Computed values

Calculations on double perovskite Ca2FeReO6 with r2SCAN+U yield a net spin moment of 0.30 μ_B/atom. In the lab, it shows a saturation moment per atom of 0.312 μB (polycrystal, 4 K, extraction magnetometry at 30 T).